Computed values

compound; space group; case; method; remark; result; experiment
anatase TiO2; I41/amd; -; LDA (VWN); -; calculated energy gap 2.0 eV; band gap 3.2 eV (anatase, bulk value)
α-cristobalite O2Si; P4_12_12; -; r²SCAN; doubtful: it includes the strain energy of another functional's geometry; formation energy -3.0 eV per atom; formation enthalpy -909.5 kJ/mol (α-cristobalite, 298 K)
CuInNiSn; Pmn2_1; lattice fixed to that of AgCuNiSn; LDA; -; average DOS within approximately ±0.2 eV of the Fermi level 0.337 states/eV per atom; -
Ir2MgSi; Fm-3m; -; r²SCAN; -; "unit-cell parameter a 5.981 Å; density 13.56 g/cm^3; average nearest-neighbor distance ⟨dNN⟩ 2.590 Å"; -
PbZnSb4O12; P-31m; -; vdW-DF-C09; -; conduction-band effective mass 0.32 m0; -
AlO3Sb; P4mm; pressure: 0.5 GPa; LDA; -; atomic volume 11 Å³/atom; -
O3Ti2; R-3c; pressure: 15 GPa; MACE-MPA-0 (machine-learned potential); -; atomic volume 10 Å³/atom; O3Ti2 (R-3c) at ambient pressure: volume 10.53 Å³/atom (diffraction)
ClO4Tl; F-43m; +2.25% biaxial strain parallel to (110); revPBE; doubtful; harmonic average of the effective mass of holes over crystal directions 3.478 m0; -
Ba2O6RuTa; P4/mmm; -; MACE-MPA-0 (machine-learned potential); -; compression modulus 156 GPa; -
Ga3Al3As5P; P3m1; -; PET-OMat-S (machine-learned potential); -; compression modulus 65 GPa; -
N8Nb4Ta3V; Cm; -2.4% biaxial strain parallel to (001); GGA-PBEsol; -; atomic volume 10 Å³/atom; -
Li2AgAlN2; Pmn21; at 6 GPa; GGA-PBE; -; "maximum distance from Ag to its first-shell neighbors 2.944 Å; relative change in volume ΔV/V0 -5.333 %"; -